Compound, Space group, System, Functional, Remark, Result, observed
GeSb2S4, R3m, -, LDA, doubtful: the reference from which the result counts may be unsound, heat of formation -0.29 eV atom⁻¹, -
MgScSe2I, I-4m2, at p = 1.5 GPa, PET-OMAD-S+D3(BJ) (machine-learned potential), -, V/N 26.8 Å3/atom, -
MgZn3O4, Pm, +1.5% shear strain between [100] and [001], LDA, -, reciprocal of the direction-averaged inverse hole effective mass 0.606 mₑ; E_strained − E_unstrained 0.311 meV atom⁻¹; shear stress τ 0.579 GPa, -
B2 CoAl, Pm-3m, -, AM05, -, mean density of states in a window of roughly ±0.2 eV centred on EF 0.396 states/eV per atom, -
MoCo2Al, Fm-3m, -, PW91, doubtful, heat of formation -0.20 eV atom⁻¹, -
SnZnO2, P4/nmm, -, r²SCAN+D3(BJ), doubtful: it includes the strain energy of another functional's geometry, heat of formation -1.35 eV atom⁻¹, -
Si2GeO6, C2, -, PBEsol, -, mass density 3.183 g cm⁻³; mean nearest-neighbour (NN) spacing 1.635 angstrom; lattice parameter along the a axis 8.657 angstrom; lattice parameter b 4.924 angstrom; cell parameter along the c axis 5.502 angstrom; interaxial angle β in the conventional cell 90.66 degrees, -
rutile titanium dioxide, -, -1% (001) biaxial strain, PBEsol, -, "calculated direct gap Eg,dir 1.824 eV", "unstrained TiO2 (rutile, P42/mnm): smallest direct gap = 3.2 eV"
BaSrHf2O6, P4/mmm, -, SevenNet-l3i5 (machine-learned potential), -, V/N 14.5 Å3/atom, -
In3GaAs4, P-43m, -0.8% strain applied along the [111] axis, PBE, -, lattice parameter along the a axis 6.073 angstrom; mass density 5.294 g cm⁻³; mean nearest-neighbour (NN) spacing 2.575 angstrom; minimum first-shell distance around In 2.662 angstrom; longest center-to-vertex distance in the In coordination polyhedron 2.668 angstrom; mean strain normal to the load axis 0.248 %, -
NaLiBi2O6, R3, -, MACE-MPA-0 (machine-learned potential), -, heat of formation -1.29 eV atom⁻¹, -
FeNiBr4, -, 2D form, PBEsol, doubtful, E_vac − EF 5.32 eV, -
HfSi (hafnium monosilicide), Cmmm, -, PBE, -, V/N 17.7 Å3/atom, HfSi (Pnma): volume = 16.97 Å³/atom (diffraction)
YNb, Cm, -2% strain applied along the [100] axis, PBE, -, longest center-to-vertex distance in the Nb coordination polyhedron 3.357 angstrom; mean strain normal to the load axis 0.875 %, -
Cu2SnGeO6, R3, -, RPBE, -, mean density of states in a window of roughly ±0.2 eV centred on EF 0.575 states/eV per atom; spin polarization near the Fermi level -99.80 %; largest atomic spin magnetic moment 0.621 μ_B, -
ScYAl2O6, R32, -, MACE-MPA-0 (machine-learned potential), -, V/N 10.0 Å3/atom, -
Ba2CuTeO6, I4/mmm, -, PBEsol, -, mean density of states in a window of roughly ±0.2 eV centred on EF 0.173 states/eV per atom; spin polarization near the Fermi level -60.21 %; largest atomic spin magnetic moment 0.600 μ_B, -
Ge2InGaSe5, P3m1, -, LDA, doubtful, mean density of states in a window of roughly ±0.2 eV centred on EF 0.139 states/eV per atom, -
GePdO2, P4/mmm, -, PBEsol, without LO-TO splitting, top zone-centre optical mode 619 1/cm, -
Co2RhNiP2, P-62m, +1% strain applied along the [0001] axis, PBE, -, largest atomic spin magnetic moment 0.511 μ_B; E_strained − E_unstrained 0.268 meV atom⁻¹; axial stress under uniaxial loading (tensile positive) 0.716 GPa, -
Ba2LaNbO6, C2/m, -, PBEsol, -, V/N 15.9 Å3/atom, "volume = 15.61 Å³/atom (300 K, diffraction)"
WVO4, Cmmm, -, HSE06, -, net magnetic moment μ 0.36 Bohr magnetons per atom, -
WRe2S3Se3, -, sheet, PBEsol, -, lattice parameter along the a axis 3.100 angstrom; lattice parameter b 17.34 angstrom; mean nearest-neighbour (NN) spacing 2.418 angstrom; out-of-plane distance between the outermost atoms 3.440 angstrom; minimum first-shell distance around W 2.415 angstrom; longest center-to-vertex distance in the W coordination polyhedron 2.549 angstrom, -
Ga2ScAlO6, R3, "ordered, space group R3, 100% unlike pairs", PBEsol, -, relative energy taking the R3 atomic ordering with 75% unlike-species pairs as zero 1.329 meV atom⁻¹, -